{"formula": "InGaS₂", "sg": "P6₃mc", "case": "lattice fixed to that of InGaSe₂", "xc": "PBE0@PBE", "calculated bandgap [eV]": 1.86}
{"formula": "NiO", "sg": "P4₂/mmc", "case": "uniaxial strain ε = +1% along [100]", "experiment": "unstrained NiO (Fm-3m): volume 9.12 Å³/atom (diffraction)", "xc": "DFT-PBEsol", "volume [Å3/atom]": 9.6}